Computed values

* LiPGeO4 (I-4): GGA-PBEsol cell volume per atom 13 Å³ per atom
* AgCuAl (P3m1): GGA-PBEsol single-crystal elastic constant C13 81.20 GPa, single-crystal elastic constant C33 221.1 GPa, single-crystal elastic constant C44 37.70 GPa, Drude plasma energy ħω_p averaged over directions 7.629 eV, in-plane Drude plasma frequency 7.363 eV, Drude plasma frequency for light polarized along c 8.134 eV
* scheelite-type PbWO4 (I41/a): PET-OMAD-S (machine-learned potential) cell volume per atom 15 Å³ per atom [expt.: volume = 14.87 Å³/atom (1 K, diffraction)]
* anatase titanium dioxide (I41/amd), pressurized to 7.5 GPa: r²SCAN electron effective mass 0.58 m_0 [expt.: TiO2 (anatase, I41/amd) at ambient pressure: electron mass = 1 m_e (approximate)]
* CsCl-type PdCa: SevenNet-0 (machine-learned potential) arithmetic mean of the Voigt and Reuss shear moduli 18.31 GPa, Hill-averaged Young's modulus 49.62 GPa, single-crystal elastic constant C11 72.18 GPa, single-crystal elastic constant C12 49.56 GPa, single-crystal elastic constant C44 25.28 GPa, VRH Poisson's ratio 0.355
* AlSb (F-43m), +2.25% uniaxial strain along [111]: PBE+D3(BJ) calculated minimum direct band gap 1.393 eV [expt.: unstrained AlSb (zincblende, F-43m): smallest direct gap = 2.3 eV (0 K, at zone centre)]
* Ti3CdN (Pm-3m): GGA-PBE DOS near EF (about ±0.2 eV) 0.817 states/eV per atom
* ScRu (Pm-3m), on the lattice of TiRu: AM05 single-crystal elastic constant C44 77.49 GPa, Drude plasma energy ħω_p averaged over directions 8.188 eV, direction-averaged resistivity scaling figure of merit (ρ0λ) 5.966 10⁻¹⁶ Ω m², VRH Poisson's ratio 0.344, speed of sound (longitudinal, polycrystalline) 6.535 km/s, isotropic aggregate VS 3.189 km/s
* α-calcium fluoride, -3% equibiaxial strain in (001), other strain components zero: HSE06 calculated minimum direct band gap 10.07 eV [expt.: unstrained CaF2 (fluorite, Fm-3m): smallest direct gap = 11.7 eV (single crystal, Γ15-Γ1 interband transition, above exciton peak, reflection spectra)]
* TaW2N3 (P-62m): r²SCAN formation enthalpy -0.6 eV/atom
* B1 barium sulfide, +0.5% (001) biaxial strain: PW91 (remark: doubtful) electron effective mass 0.45 m_0
* MgAu (P4/nmm), constrained to the TiAu lattice: GGA-PBE DOS near EF (about ±0.2 eV) 0.315 states/eV per atom, avg. Fermi velocity vF 9.560 10⁵ m/s